Simulation summary

A neutral C interstitial in Ag [Fm-3m] (27-atom cell) was studied in DFT (LDA) (remark: doubtful), where its electronic density of states near the Fermi level (within about 0.4 eV) equals 0.295 states/eV per atom. CoNi2Fe3 [P3m1] was studied in DFT (PBEsol), where its electronic density of states near the Fermi level (within about 0.4 eV) equals 0.957 states/eV per atom, its spin polarization near EF equals -48.04 % and its largest atomic spin magnetic moment equals 2.612 μ_B. An ultrathin sheet of MnBi2Se2Te2 [R3m] (1L) was studied in DFT (LDA) (remark: doubtful: it includes the strain energy of another functional's geometry), where its formation enthalpy equals -0.17 eV per atom. Within MACE-MPA-0+D3(BJ) (machine-learned potential), In6Te2Se3S [Cm] is found to have a lowest zone-centre optic mode frequency (negative when imaginary) of 37.26 1/cm. The (10-10) face of w-boron nitride (6.6 Å thick film) was studied in DFT (PBEsol), where its E_surf equals 0.37 J/m2. Within DFT (r2SCAN), the (010) surface of GeSiO4 [Cmmm] (9.2 Å film) is found to have an ionisation energy of 7.86 eV. Within DFT (r2SCAN), the (11-20) surface of Ga3AlP2As2 [R3m] (5.9 Å film) is found to have an ionisation energy of 5.51 eV. Within DFT (LDA), Si2GeN4 [P21/m] is found to have a calculated maximum bandgap in the neighbourhood of the Fermi energy of 3.791 eV and a calculated energy separation between the highest filled and lowest empty states of 3.791 eV. Within r2SCAN+D3(BJ)-ATM, an In atom occupying a Si lattice site (site 1 of 2) in TaSiC2 [P3m1] (1 in every 8 substituted) is found to have an electronic density of states near the Fermi level (within about 0.4 eV) of 0.169 states/eV per atom. Within DFT (LDA), a Sn atom occupying a Ga lattice site in gallium mononitride (GaN) [Cmc21] (1-in-16 doping, with -1.2% equibiaxial strain parallel to (11-20)) (remark: doubtful: it includes the strain energy of another functional's geometry) is found to have a ΔE_sub of 3.57 eV. Ga2NP [P3m1] was studied in r2SCAN+D3(BJ), where its electronic density of states near the Fermi level (within about 0.4 eV) equals 0.056 states/eV per atom. Within PBE0, a neutral Si vacancy (site 4 of 5) in Ge7Si5 [Cm] (supercell of 36 atoms) is found to have a calculated maximum bandgap in the neighbourhood of the Fermi energy of 0.273 eV, a calculated energy separation between the highest filled and lowest empty states of 0.000 eV, a total magnetic moment per cell of 0.000 μ_B and a largest atomic spin magnetic moment of 0.000 μ_B. Within PET-MAD-S 1.6 (machine-learned potential), the (10-10) surface of wurtzite AlN [P63mc] (13.5 Å film) is found to have an E_surf of 2.36 J/m2. The (100) face of β-gallia [C2/m] (6.1 Å thick film) was studied in PBE0@PBE, where its electron affinity χ equals 4.34 eV. Experimentally, it has an electron affinity of 4 eV (single crystal, (100) face, photoemission spectroscopy). Within DFT (PBEsol), Ba4Mg2In2Si3Ge [Fmm2] is found to have a unit cell dimension a of 9.142 angstrom, a b of 9.878 angstrom and a length of lattice vector c of 15.83 angstrom. The (110) face of ordered W0.5Mo0.5Si2 [P4/mmm] (9.0 Å thick film) was studied in DFT (LDA), where its calculated band-gap energy equals 0.00 eV. The (11-20) face of B2NP [P3m1] (5.8 Å thick film) was studied in DFT (PBE), where its electron affinity χ equals 4.40 eV. A Sn atom occupying an Al lattice site (next to 8 Al, 1 Ti and 3 W) in TiWAl6 [C2/m] (1 in every 18 substituted) was studied in SCAN (remark: doubtful: it includes the strain energy of another functional's geometry), where its ΔE_sub equals 1.37 eV. Within DFT (PBEsol), the (11-20) face of NiCuAl [P3m1] (4.0 Å thick film) is found to have an E_vac − EF of 4.49 eV. ordered In1.5Ga0.5O3 [R3] was studied in DFT (PBE), where its atomic volume equals 12.4 Å^3/atom. Within PET-OMat-S (machine-learned potential), a neutral Mg vacancy (site 1 of 2) in ordered Mg0.75Zn0.25Se [R-3m] (relative to the pure elements, supercell of 32 atoms) is found to have a formation enthalpy of 3.65 eV. lithium fluoride (LiF) was studied in DFT (PBEsol), where its unit cell dimension a equals 4.003 angstrom, its volumetric mass density equals 2.686 g/cm³, its mean distance to the closest neighbouring atom equals 2.002 angstrom and its min. internuclear distance equals 2.002 angstrom. As measured, LiF (Fm-3m) has a = 4.02 Å (sodium chloride structure, 298 K) and a density of 2.6 g/cm³ (single crystal, 293 K). Within DFT (LDA), orthorhombic tridymite (SiO2) [C2221] (remark: doubtful: it includes the strain energy of another functional's geometry) is found to have a formation enthalpy of -3.14 eV per atom. As measured, SiO2 (alpha, P3121) has a formation enthalpy of -3.1471 eV/atom (298 K). Within HSE06@PBE, an ultrathin sheet of MgPb3O4 [I4mm] (1L) is found to have a calculated band-gap energy of 3.72 eV. The (111) face of L12 Ni3Pt [Pm-3m] (4.2 Å thick film) was studied in MEAM (force field), where its E_surf equals 1.61 J/m2. The (10-10) face of Al2Cu [P-3m1] (12.5 Å thick film) was studied in DFT (PBEsol), where its E_vac − EF equals 4.15 eV. A Si atom occupying an As lattice site (next to 2 Al and 2 In) in In2AlAs3 [I-4m2] (1 in every 15 substituted) was studied in PBE+D3 (remark: doubtful: it includes the strain energy of another functional's geometry), where its ΔE_sub equals 1.80 eV. Within PET-OMat-S (machine-learned potential), LiGdAg2 [P4/mmm] is found to have an atomic volume of 22.1 Å^3/atom. Within DFT (LDA), the (010) face of AuCu3Sn4 [C2/m] (10.7 Å thick film) (remark: doubtful: it includes the strain energy of another functional's geometry) is found to have an E_surf of 1.07 J/m2. The (100) face of anduoite (ruthenium diarsenide) (8.1 Å thick film) was studied in DFT (PBEsol), where its mean distance to the closest neighbouring atom equals 2.391 angstrom, its vertical distance between the film's topmost and bottommost nuclei equals 7.306 angstrom and its min. internuclear distance equals 2.361 angstrom. Within DFT (PBEsol), the (10-10) face of Zr2CAl MAX phase (5.7 Å thick film) is found to have an E_surf of 2.27 J/m2. Within r2SCAN+D3(BJ), an I atom occupying a Te lattice site (6-fold site) in InSbSeTe2 [R3m] (1 in every 14 substituted) is found to have a unit cell dimension a of 4.228 angstrom, a length of lattice vector c of 29.48 angstrom, an average distance from the dopant site to its 6 nearest neighbors of 3.299 angstrom and a per-atom volume change ΔV/V0 of 0.757 %.